First-principles data

According to hybrid DFT (HSE06), WO(P2O7) [C2/m] has an optical dielectric constant of 3.20, a refr. index of 1.79, a Δn of 0.152, a normal-incidence reflectance below the band gap of 0.080 and an electronic polarizability of 13.5 Å³ per formula unit. According to DFT (r2SCAN), SrTiTeO6 [P312] has an optical dielectric constant of 3.74, a vibrational part of the static dielectric constant of 8.89, a refr. index of 1.93, a Δn of 0.306, a normal-incidence reflectance below the band gap of 0.101 and an electronic polarizability of 14.3 Å³ per formula unit. According to hybrid DFT (HSE06), dehydroxylated pyrophyllite (Al2Si4O11) has an optical dielectric constant of 2.33, a refr. index of 1.53, a Δn of 0.028, a normal-incidence reflectance below the band gap of 0.043 and an electronic polarizability of 15.9 Å³ per formula unit. According to hybrid DFT (HSE06), Ba2CaCu2HgO6 [P4/mmm] has an optical dielectric constant of 4.37, a refr. index of 2.09, a Δn of 0.042, a normal-incidence reflectance below the band gap of 0.124 and an electronic polarizability of 24.2 Å³ per formula unit. According to hybrid DFT (HSE06), BaZnO2 [Pna21] has an optical dielectric constant of 3.61, a refr. index of 1.90, a Δn of 0.064, a normal-incidence reflectance below the band gap of 0.096 and an electronic polarizability of 7.58 Å³ per formula unit. At the hybrid DFT (HSE06) level, LaScIrO6 [P-31c] shows an optical dielectric constant of 5.30, a refr. index of 2.30, a Δn of 0.194, a normal-incidence reflectance below the band gap of 0.155 and an electronic polarizability of 17.6 Å³ per formula unit. At the hybrid DFT (HSE06) level, Tl4HgI6 [P4/mnc] shows an optical dielectric constant of 6.21, a refr. index of 2.49, a Δn of 0.098, a normal-incidence reflectance below the band gap of 0.183 and an electronic polarizability of 61.2 Å³ per formula unit. According to hybrid DFT (HSE06), natrite (Na2CO3) has an optical dielectric constant of 2.23, a refr. index of 1.49, a Δn of 0.141, a normal-incidence reflectance below the band gap of 0.039 and an electronic polarizability of 4.69 Å³ per formula unit. Measurements on Na2CO3 (C2/m) find a refractive index of 1.535 (powder). At the DFT (r2SCAN) level, β-FeP4 [C2/c] shows an optical dielectric constant of 16.1, a vibrational part of the static dielectric constant of 3.42, a refr. index of 4.01, a Δn of 0.216, a normal-incidence reflectance below the band gap of 0.361 and an electronic polarizability of 14.4 Å³ per formula unit. According to hybrid DFT (HSE06), BaY2O4 [Fd-3m] has an optical dielectric constant of 3.45, a refr. index of 1.86, a Δn of 0.000, a normal-incidence reflectance below the band gap of 0.090 and an electronic polarizability of 13.2 Å³ per formula unit. According to hybrid DFT (HSE06), CeBr3 [P63/m] has an optical dielectric constant of 4.08, a refr. index of 2.02, a Δn of 0.110, a normal-incidence reflectance below the band gap of 0.114 and an electronic polarizability of 15.2 Å³ per formula unit. In the lab, it shows a refractive index of 2.17 (at 532 nm, Pfund's method). According to r2SCAN and r2SCAN+rVV10, AgCN [R3m] has an optical dielectric constant of 3.61, a vibrational part of the static dielectric constant of 2.48, a refr. index of 1.90, a Δn of 0.370, a normal-incidence reflectance below the band gap of 0.096 and an electronic polarizability of 5.57 Å³ per formula unit. As measured, it has a refractive index of 1.685 (trigonal, at 589 nm, in the basal plane). According to r2SCAN and r2SCAN+rVV10, Bi3InS6 [R3m] has an optical dielectric constant of 10.5, a vibrational part of the static dielectric constant of 33.8, a refr. index of 3.23, a Δn of 0.721, a normal-incidence reflectance below the band gap of 0.278 and an electronic polarizability of 45.7 Å³ per formula unit. According to DFT (r2SCAN), Ca3GeO [Pnma] has an optical dielectric constant of 12.9, a vibrational part of the static dielectric constant of 16.2, a refr. index of 3.60, a Δn of 0.012, a normal-incidence reflectance below the band gap of 0.319 and an electronic polarizability of 19.9 Å³ per formula unit. According to hybrid DFT (HSE06), HfSn(PO4)2 [C2/m] has an optical dielectric constant of 3.25, a refr. index of 1.80, a Δn of 0.075, a normal-incidence reflectance below the band gap of 0.082 and an electronic polarizability of 17.1 Å³ per formula unit. At the hybrid DFT (HSE06) level, Al2GeO4 [Ama2] shows an optical dielectric constant of 3.03, a refr. index of 1.74, a Δn of 0.108, a normal-incidence reflectance below the band gap of 0.073 and an electronic polarizability of 9.28 Å³ per formula unit.